Lu2CdS4 (I-42d) was studied in r²SCAN, where its shear modulus equals 35 GPa and its Young's modulus E equals 86 GPa.

LaCu2O4 (C2/c) was studied in r2SCAN+U, where its shear modulus equals 52 GPa and its Young's modulus E equals 141 GPa.

Pd3Hg5Te (Pnma) was studied in r2SCAN+rVV10, where its shear modulus equals 26 GPa and its Young's modulus E equals 71 GPa.

Within r2SCAN+U, Ruddlesden–Popper Sr3V2O7 (I4/mmm) is found to have a shear modulus of 77 GPa and a Young's modulus E of 197 GPa.

CuMg4Ni3O8 (C2/m) was studied in r2SCAN+U, where its shear modulus equals 106 GPa and its Young's modulus E equals 267 GPa.

Within r2SCAN+U, MnFe3F12 (C2/c) is found to have a shear modulus of 31 GPa and a Young's modulus E of 68 GPa.

Within r²SCAN, ScNi2Ge2 (I4/mmm) is found to have a shear modulus of 45 GPa and a Young's modulus E of 120 GPa.

BaAl2Si2 (Cmcm) was studied in r²SCAN, where its shear modulus equals 34.6 GPa and its Young's modulus E equals 87 GPa.

Fe3C-type Pd3Si was studied in r²SCAN, where its shear modulus equals 48 GPa and its Young's modulus E equals 132 GPa.

NiFe3O5F (P21) was studied in r2SCAN+U, where its shear modulus equals 77 GPa and its Young's modulus E equals 204 GPa.

Within r²SCAN, MgMnVO3 (P3m1) is found to have a shear modulus of 86 GPa and a Young's modulus E of 222 GPa.

Within r²SCAN, MnIr2Al4 (R-3m) is found to have a shear modulus of 86 GPa and a Young's modulus E of 220 GPa.

RhSCl (R-3m) was studied in r²SCAN, where its shear modulus equals 18 GPa and its Young's modulus E equals 44 GPa.

Within r2SCAN+U, MgZn2FeSn2O8 (P222_1) is found to have a shear modulus of 67 GPa and a Young's modulus E of 176 GPa.

ZrNbMn3Ga (P-3m1) was studied in r²SCAN, where its shear modulus equals 84 GPa and its Young's modulus E equals 195 GPa.

Ti2CrPt (Fm-3m) was studied in PBEsol, where its shear modulus equals 78 GPa and its Young's modulus E equals 207 GPa.

Co2HfGe (Pnma) was studied in r²SCAN, where its shear modulus equals 67 GPa and its Young's modulus E equals 177 GPa.

V2(CN2)N2 (C2/m) was studied in r²SCAN, where its shear modulus equals 56 GPa and its Young's modulus E equals 139 GPa.

ZrAuAl (F-43m) was studied in r²SCAN, where its shear modulus equals 60 GPa and its Young's modulus E equals 156 GPa.

Within r²SCAN, NbB6 (R-3m) is found to have a shear modulus of 247 GPa and a Young's modulus E of 563 GPa.

HfFe3Co4 (Im-3m) was studied in r²SCAN, where its shear modulus equals 102 GPa and its Young's modulus E equals 258 GPa.

Within r2SCAN+U, CuFe2O4 (C2/m) is found to have a shear modulus of 38 GPa and a Young's modulus E of 103 GPa. Experimentally, CuFe2O4 (phase not stated) has a Young's modulus of 150 GPa (298 K, approximate).

Fe8NH (P4/mmm) was studied in r²SCAN, where its shear modulus equals 85 GPa and its Young's modulus E equals 219 GPa.

La5Fe2Ga (I4/mcm) was studied in r²SCAN, where its shear modulus equals 16 GPa and its Young's modulus E equals 42 GPa.

cuprite Cu2O was studied in r2SCAN+rVV10, where its shear modulus equals 6.2 GPa and its Young's modulus E equals 18.3 GPa. In experiments on it, the shear modulus is 10.35 GPa (Cu2O type, Hill average from single-crystal elastic constants, ultrasonic pulse) and the Young's modulus is 30.12 GPa.

c-BP was studied in r²SCAN, where its shear modulus equals 174 GPa and its Young's modulus E equals 388 GPa. Experiment gives it a shear modulus of 136 GPa and a Young's modulus of 324 GPa.

Fe6WO12 (R-3) was studied in r²SCAN, where its shear modulus equals 61 GPa and its Young's modulus E equals 162 GPa.

Within r2SCAN+U, SrLa2Cu3O7 (Pbam) is found to have a shear modulus of 65 GPa and a Young's modulus E of 167 GPa.

Within r²SCAN, YSbO4 (P2/c) is found to have a shear modulus of 70.8 GPa and a Young's modulus E of 178 GPa.

MnCo2As (Cmcm) was studied in r²SCAN, where its shear modulus equals 49 GPa and its Young's modulus E equals 130 GPa.

Within r2SCAN+U, SrCuAs (P63/mmc) is found to have a shear modulus of 46 GPa and a Young's modulus E of 111 GPa.

Within r²SCAN, Zr2Ir2SbAs (P-4m2) is found to have a shear modulus of 72 GPa and a Young's modulus E of 189 GPa.